Computed values

Q: What does DFT-PBE give for rutile FeF$_2$?
A: The maximum atom-resolved spin moment is 3.591 μB.
Experiment gives it an ordered moment of 4.05 μB (rutile, powder, for Fe, neutron diffraction).

Q: What does rVV10 give for SnCd3Se2Te2 [Pm] (on the lattice of SnGe3Se2Te2)?
A: The lowest optical phonon frequency at Γ (imaginary shown as negative) is 26.28 cm⁻¹.

Task: estimate the PET-OMat-S (machine-learned potential) result for Al2AsSb [P3m1] (-3% biaxial strain in the (0001) plane).
Answer: ΔE vs. the undeformed cell 19.68 meV/atom and average in-plane normal stress (+ tensile, − compressive) -4.028 GPa

Task: estimate the DFT-PBEsol result for La2GaAl2As [Imm2] (+0.8% biaxial strain in the (001) plane).
Answer: volume 23.3 Å³ per atom

Task: estimate the Buckingham (force field) result for titanium oxide (TiO$_2$) [P6$_2$22] (+2% (10$\bar{1}$0) biaxial strain).
Answer: ΔE vs. the undeformed cell 3.184 meV/atom and average in-plane normal stress (+ tensile, − compressive) 1.228 GPa

Task: estimate the DFT (LDA) result for ordered Hf$_{0.5}$Zr$_{0.5}$O$_2$ [Pc] (-2% (100) biaxial strain).
Answer: a-axis length 5.136 Å, unit-cell edge length b 5.056 Å, lattice constant c 5.116 Å, crystallographic density D$_x$ 8.454 g cm⁻³, mean nearest-neighbour (NN) spacing 2.053 Å and shortest O–X distance (X in the first shell) 2.024 Å

Task: estimate the HSE06@PBE result for ordered Sn$_{0.25}$Si$_{0.75}$O$_2$ [R3m].
Answer: calculated bandgap energy 5.23 eV

Q: What does DFT-PBEsol give for iron nickel boride (FeNiB) [Ima2] (P = 4 GPa)?
A: The largest B–ligand distance in the first coordination shell is 2.138 Å and the ΔV/V is -1.495 %.

Q: What does rev-vdW-DF2 give for HfVTe4 [P2/m]?
A: The formation energy from the elements is -0.54 eV/atom.

Task: estimate the DFT-PBEsol result for thallium bismuth sulfide (TlBiS$_2$) [R$\bar{3}$m] (-1.2% axial strain in the [11$\bar{2}$0] direction).
Answer: a-axis length 4.082 Å, lattice constant c 21.82 Å, crystallographic density D$_x$ 7.615 g cm⁻³, mean nearest-neighbour (NN) spacing 2.899 Å, shortest Bi–X distance (X in the first shell) 2.824 Å and largest Bi–ligand distance in the first coordination shell 2.831 Å
Experimentally, unstrained TlBiS2 (R-3m) has a = 4.104, c = 21.93 Å (X-ray diffraction).

Task: estimate the DFT (LDA) result for rhenium molybdenum tungsten oxide (ReMoWO$_9$) [P3m1].
Answer: calculated bandgap energy 0.00 eV

Q: What does PBE+D3(BJ) give for tetradymite-type Sb$_2$SeTe$_2$ [R$\bar{3}$m]?
A: The a-axis length is 4.188 Å, the lattice constant c is 29.31 Å, the crystallographic density D$_x$ is 6.464 g cm⁻³, the mean nearest-neighbour (NN) spacing is 2.987 Å, the shortest Sb–X distance (X in the first shell) is 2.985 Å and the largest Sb–ligand distance in the first coordination shell is 2.994 Å.
In the lab, it shows a = 4.178, c = 29.896 Å (rhombohedral tetradymite, 300 K, hexagonal setting, powder XRD).

Q: What does DFT-PBEsol give for hafnium tantalum titanium nitride (Hf$_3$TaTi$_2$N$_6$) [C2/m] (-3% (001) biaxial strain)?
A: The volume is 10.2 Å³ per atom.

Task: estimate the PET-MAD-S 1.6 (machine-learned potential) result for Pb2CGe [R3m].
Answer: volume 25.3 Å³ per atom

Q: What does GW (G₀W₀@PBE) give for Cs2NaScI6 [Fm-3m]?
A: The calculated lowest direct band-gap energy E$_{dir}$ is 4.589 eV.
When Cs2NaScI6 (Fm-3m) is measured, the optical gap is 3.1 eV (powder, diffuse reflectance).

Task: estimate the PBE+D3(BJ) result for ordered La$_2$S$_{1.5}$Te$_{1.5}$ [R3m].
Answer: volume 32.4 Å³ per atom

Q: What does DFT-PBE give for intermetallic Fe$_3$CoNi$_2$ [C2/m] (+3% (001) biaxial strain, out-of-plane dimension fixed)?
A: The total magnetic moment per atom is 1.80 μB per atom.

Q: What does DFT (r2SCAN) give for hafnium telluride (HfTe$_2$) [Pa$\bar{3}$]?
A: The calculated bandgap energy is 0.00 eV.

Task: estimate the GFN1-xTB (tight binding) result for B$_5$P$_4$Sb [Imm2].
Answer: Debye temperature (elastic) 784.4 K

Q: What does SevenNet-0 (machine-learned potential) give for lead gallium phosphide (PbGa$_5$P$_4$) [R3m]?
A: The lowest optical phonon frequency at Γ (imaginary shown as negative) is 21.07 cm⁻¹.

Q: What does DFT-PBE give for PdPtGeSi [Pm]?
A: The density of states within about 0.2 eV of the Fermi energy is 0.265 states/eV per atom.

Task: estimate the DFT-PBEsol result for α-Fe (-2.4% axial strain in the [001] direction).
Answer: volume 10.7 Å³ per atom
Experiment gives unstrained Fe (Im-3m) a volume of 11.78 Å³/atom (diffraction).

Q: What does DFT-PBE give for In$_3$PAsSb [P3m1]?
A: The bulk modulus is 46 GPa.

Task: estimate the HSE06@PBE result for wurtzite CdTe (-0.8% (0001) biaxial strain).
Answer: calculated lowest direct band-gap energy E$_{dir}$ 1.533 eV
Measurements on CdTe (P63mc) find a band gap of 1.47 eV (film, UV-Vis absorption).